When Mn2SiO4 (Pnma) is calculated with r²SCAN, the maximum on-site magnetic moment is 4.21 μ_B, the saturation magnetic polarisation J_s is 0.00 T and the min(E_non-FM) − E_FM is -38 meV per magnetic atom. As measured, it has an ordered moment of 2.56 μB (tephroite, single crystal, for Mn, 20 K, M1 site, antiferromagnetic component, in applied magnetic field, polarized neutron diffraction).
When Sr3Mo2Al3 (Cmcm) is calculated with r²SCAN (remark: the magnetic order is undecided), the maximum on-site magnetic moment is 0.07 μ_B, the saturation magnetic polarisation J_s is 0.01 T and the magnitude of the spin polarisation P at the Fermi energy is 10 %.
We ran r²SCAN on trigonal Sc2MgFeRh2 intermetallic (P-3m1, No. 164) and found that its maximum on-site magnetic moment is 2.38 μ_B, its saturation magnetic polarisation J_s is 0.00 T, its magnitude of the spin polarisation P at the Fermi energy is 0.00 % and its min(E_non-FM) − E_FM is -35 meV per magnetic atom.
We ran r²SCAN on tetragonal TaMoCrC (tantalum molybdenum chromium carbide) (P4/nmm, No. 129) and found that its maximum on-site magnetic moment is 2.69 μ_B, its saturation magnetic polarisation J_s is 0.00 T and its magnitude of the spin polarisation P at the Fermi energy is 0.00 %.
We ran r2SCAN+U+rVV10 on monoclinic Fe18O27·2H2O (C2, No. 5) and found that its maximum on-site magnetic moment is 3.93 μ_B, its saturation magnetic polarisation J_s is 0.00 T and its min(E_non-FM) − E_FM is -256 meV per magnetic atom.
We ran r²SCAN on tetragonal FeGa2Sn intermetallic (P4/mmm, No. 123) (remark: the magnetic order is undecided) and found that its maximum on-site magnetic moment is 2.72 μ_B, its saturation magnetic polarisation J_s is 0.38 T, its magnitude of the spin polarisation P at the Fermi energy is 6 % and its min(E_non-FM) − E_FM is 1 meV per magnetic atom.
We ran r2SCAN+U on monoclinic Ge2 O6 V1 (C2/c, No. 15) and found that its maximum on-site magnetic moment is 0.80 μ_B, its saturation magnetic polarisation J_s is 0.10 T and its min(E_non-FM) − E_FM is 1 meV per magnetic atom.
When RbFeO2 (P6322) is calculated with r2SCAN+U, the maximum on-site magnetic moment is 3.65 μ_B, the saturation magnetic polarisation J_s is 0.00 T and the min(E_non-FM) − E_FM is -351 meV per magnetic atom. Experiment gives RbFeO2 (Pbca) an ordered moment of 3.925 μB (for Fe, neutron powder diffraction).